- Mn4Nb2O9 (P-3c1, trigonal): LDA enthalpy of formation -2.12 eV per atom
- I3Zr (Pmmn, orthorhombic): B3LYP (remark: it relaxed far from the starting structure) unit-cell edge length a 6.860 angstrom, b-axis lattice constant 21.197 angstrom, cell length c 12.263 angstrom; vs measured: a = 6.679, b = 12.594, c = 7.292 Å (293 K, diffraction, on the paper's own axes)